DFT results

Cr2Co3Ni3 [Fmmm] by DFT (PBEsol) (remark: doubtful) => ν$_{H}$ 0.249, longitudinal sound velocity v$_{l}$ (polycrystalline) 6.781 km s⁻¹, shear sound speed (polycrystalline) 3.919 km s⁻¹, θ$_{D}$ from the mean sound velocity 591.7 K
KRbLiHgF6 [F-43m] by DFT (PBEsol) (remark: doubtful) => ν$_{H}$ 0.349, shear sound speed (polycrystalline) 1.728 km s⁻¹, θ$_{D}$ from the mean sound velocity 235.5 K
Ir$_{3}$Fe$_{3}$Ni [Cmcm] by DFT (PBEsol) (remark: not the ground state) => ν$_{H}$ 0.255, longitudinal sound velocity v$_{l}$ (polycrystalline) 5.230 km s⁻¹, shear sound speed (polycrystalline) 3.000 km s⁻¹, θ$_{D}$ from the mean sound velocity 430.2 K
Nb6CoRh [Pm-3] by r2SCAN meta-GGA => ν$_{H}$ 0.309, longitudinal sound velocity v$_{l}$ (polycrystalline) 6.044 km s⁻¹, shear sound speed (polycrystalline) 3.176 km s⁻¹, θ$_{D}$ from the mean sound velocity 414.4 K
ordered AgTe$_{1.5}$S$_{0.5}$ [Cc] by DFT (PBEsol) (remark: doubtful) => ν$_{H}$ 0.343, longitudinal sound velocity v$_{l}$ (polycrystalline) 3.283 km s⁻¹
Ti$_{4}$N [Pm$\bar{3}$m] by HSE06 hybrid DFT => ν$_{H}$ 0.272
antifluorite K2ReBr6 [Fm-3m] by DFT (PBEsol) (remark: not the ground state) => ν$_{H}$ 0.292, longitudinal sound velocity v$_{l}$ (polycrystalline) 2.305 km s⁻¹, shear sound speed (polycrystalline) 1.250 km s⁻¹, θ$_{D}$ from the mean sound velocity 132.8 K
antiperovskite Ti$_{3}$TlC by r2SCAN meta-GGA => ν$_{H}$ 0.265, longitudinal sound velocity v$_{l}$ (polycrystalline) 5.915 km s⁻¹, shear sound speed (polycrystalline) 3.343 km s⁻¹, θ$_{D}$ from the mean sound velocity 446.4 K
TiNbMn$_{4}$ [P$\bar{3}$m1] by r2SCAN meta-GGA => ν$_{H}$ 0.403, longitudinal sound velocity v$_{l}$ (polycrystalline) 6.358 km s⁻¹, shear sound speed (polycrystalline) 2.558 km s⁻¹, θ$_{D}$ from the mean sound velocity 370.3 K
In3Ga [Pm-3m] by DFT (PBEsol) => ν$_{H}$ 0.465
Cu$_{3}$AsSe$_{4}$ [P$\bar{4}$3m] by HSE06 hybrid DFT => ν$_{H}$ 0.323
SrAlO$_{3}$ [Pm$\bar{3}$m] by DFT (PBEsol) => ν$_{H}$ 0.296, longitudinal sound velocity v$_{l}$ (polycrystalline) 7.297 km s⁻¹, shear sound speed (polycrystalline) 3.928 km s⁻¹, θ$_{D}$ from the mean sound velocity 589.4 K
dinickel orthosilicate (Ni$_{2}$SiO$_{4}$) [Fd$\bar{3}$m] by r2SCAN meta-GGA => ν$_{H}$ 0.296, longitudinal sound velocity v$_{l}$ (polycrystalline) 8.328 km s⁻¹, shear sound speed (polycrystalline) 4.481 km s⁻¹, θ$_{D}$ from the mean sound velocity 708.5 K; vs experiment: longitudinal speed of sound 8.486 km/s (spinel, single crystal, 298 K, Hill average of single-crystal constants, Brillouin scattering), transverse speed of sound 4.5 km/s (spinel, polycrystal, sample density 5.12 g/cm3), Debye temperature 708 K (single crystal, from elastic constants, mean sound speed from measured single-crystal elastic constants); Ni2SiO4 (olivine, Pnma): Poisson's ratio 0.29 (single crystal, 298 K, Hill average of single-crystal constants, Brillouin scattering)
Li$_{4}$SiGeS$_{6}$ [Cm] by DFT (PBEsol) => ν$_{H}$ 0.381, longitudinal sound velocity v$_{l}$ (polycrystalline) 4.865 km s⁻¹, shear sound speed (polycrystalline) 2.136 km s⁻¹, θ$_{D}$ from the mean sound velocity 266.3 K
AgSbH$_{6}$ [Fm$\bar{3}$m] by SevenNet-0 (machine-learned potential) => ν$_{H}$ 0.431, longitudinal sound velocity v$_{l}$ (polycrystalline) 5.432 km s⁻¹, shear sound speed (polycrystalline) 1.889 km s⁻¹, θ$_{D}$ from the mean sound velocity 284.8 K
CsRbNb$_{2}$N$_{4}$ [F$\bar{4}$3m] by DFT (PBEsol) => ν$_{H}$ 0.383, longitudinal sound velocity v$_{l}$ (polycrystalline) 5.527 km s⁻¹, shear sound speed (polycrystalline) 2.405 km s⁻¹, θ$_{D}$ from the mean sound velocity 290.3 K